DFT results

[rev-vdW-DF2] skutterudite cobalt triarsenide [Im-3, cubic] (remark: without LO-TO splitting): highest-frequency Γ mode without LO–TO splitting = 311 cm⁻¹
[PBE+D3] wittichenite BiCu3S3 (remark: it relaxed far from the starting structure; without LO-TO splitting): highest-frequency Γ mode without LO–TO splitting = 362 cm⁻¹ [measured: BiCu3S3 (P212121): highest zone-centre phonon 331 cm⁻¹ (film, Raman)]
[optB88-vdW] B1 strontium monoselenide (remark: without LO-TO splitting): highest-frequency Γ mode without LO–TO splitting = 136 cm⁻¹ [measured: zone-centre TO phonon 141 cm⁻¹]
[r2SCAN meta-GGA] Sc3CrO6 [R-3, rhombohedral] (remark: without LO-TO splitting): highest-frequency Γ mode without LO–TO splitting = 697 cm⁻¹
[optB88-vdW] rock-salt stannous telluride (remark: negative for an imaginary frequency, so the structure is unstable in this method; without LO-TO splitting): highest-frequency Γ mode without LO–TO splitting = -50 cm⁻¹ [measured: zone-centre TO phonon 3.2 meV, or 25.8 cm⁻¹ (rock salt, 4 K)]
[MS2] zinc aluminate spinel [Fd-3m, cubic] (remark: without LO-TO splitting): highest-frequency Γ mode without LO–TO splitting = 778 cm⁻¹ [measured: highest zone-centre phonon 758 cm⁻¹ (single crystal, Raman)]
[optB86b-vdW] 2H-tungsten(IV) selenide (remark: without LO-TO splitting): highest-frequency Γ mode without LO–TO splitting = 301 cm⁻¹ [measured: highest zone-centre phonon 310 cm⁻¹ (resonant Raman scattering)]
[rVV10] orthorhombic bismuth sulphide (remark: without LO-TO splitting): highest-frequency Γ mode without LO–TO splitting = 279 cm⁻¹